Within DFT-PBEsol, ThCr2Si2-type Co2LaSi2 is found to have a room-temperature resistivity of 19 uOhm cm. Within r²SCAN+D3(BJ), nickel diselenide (P-3m1, no. 164) (-1.2% biaxial strain in the (0001) plane) is found to have a relative change in the (0001) interplanar spacing of 1.535 %. As measured, Ge3N4 (Fd-3m) at ambient pressure has a highest zone-centre phonon of 856 cm⁻¹ (powder, Raman spectroscopy). Within DFT-r2SCAN, phenacite-type germanium(IV) nitride (at 10 GPa) (remark: without LO-TO splitting) is found to have a maximum zone-center phonon frequency (no LO-TO splitting) of 970 cm^-1. Experiment gives FeSi (cubic B20, P213) a highest zone-centre phonon of 436 cm⁻¹ (Raman scattering). CsCl-type iron monosilicide was studied in WC (remark: without LO-TO splitting), where its maximum zone-center phonon frequency (no LO-TO splitting) equals 322 cm^-1. Within DFT-r2SCAN, NiAs-type NbS (P63/mmc) (+3% biaxial strain in the (10-10) plane, other dimensions held) (remark: without LO-TO splitting) is found to have a maximum zone-center phonon frequency (no LO-TO splitting) of 330 cm^-1. Within MACE-MPA-0 (machine-learned potential), Al3B2N4Sb (R3m, no. 160) is found to have a volume of 11 Å^3/atom. GaIn2TeSe2 (P3m1, no. 156) was studied in PET-OMAD-S+D3(BJ) (machine-learned potential) (remark: without LO-TO splitting), where its maximum zone-center phonon frequency (no LO-TO splitting) equals 256 cm^-1. Within sX-LDA, SrKI3 (Cmcm, no. 63) (at 4 GPa) is found to have a theoretical energy band gap of 3.9 eV. Sc4Al3 (P6/mmm) was studied in DFT-r2SCAN, where its volume equals 20 Å^3/atom. InIr3 (Pm-3m, no. 221) was studied in sX-LDA, where its volume equals 15 Å^3/atom. AgYS2 (P3m1, no. 156) was studied in PET-OMAD-S (machine-learned potential), where its elastic stiffness constant C44 equals 13.40 GPa, its VRH Poisson's ratio equals 0.360, its polycrystalline longitudinal elastic wave velocity v_l equals 4.487 km/s, its isotropic aggregate V_S equals 2.096 km/s and its Θ_D (elastic) equals 249.7 K. Within r²SCAN+SOC, GaPtSc (P63/mmc, no. 194) is found to have a formation enthalpy of -1.1 eV/atom. Within DFT-PBEsol, Ir2SrP2 (P3221, no. 154) (remark: without LO-TO splitting) is found to have a maximum zone-center phonon frequency (no LO-TO splitting) of 500 cm^-1. PdZrTe4 (P-3m1, no. 164) was studied in DFT-r2SCAN, where its theoretical energy band gap equals 0.0 eV. IrTiGeSi (P4mm, no. 99) was studied in r²SCAN+SOC, where its volume equals 14 Å^3/atom. Within MS1, SnTi2O6 (P-31m, no. 162) is found to have a directional harmonic mean hole mass ⟨1/m_h*⟩⁻¹ of 1.394 mₑ.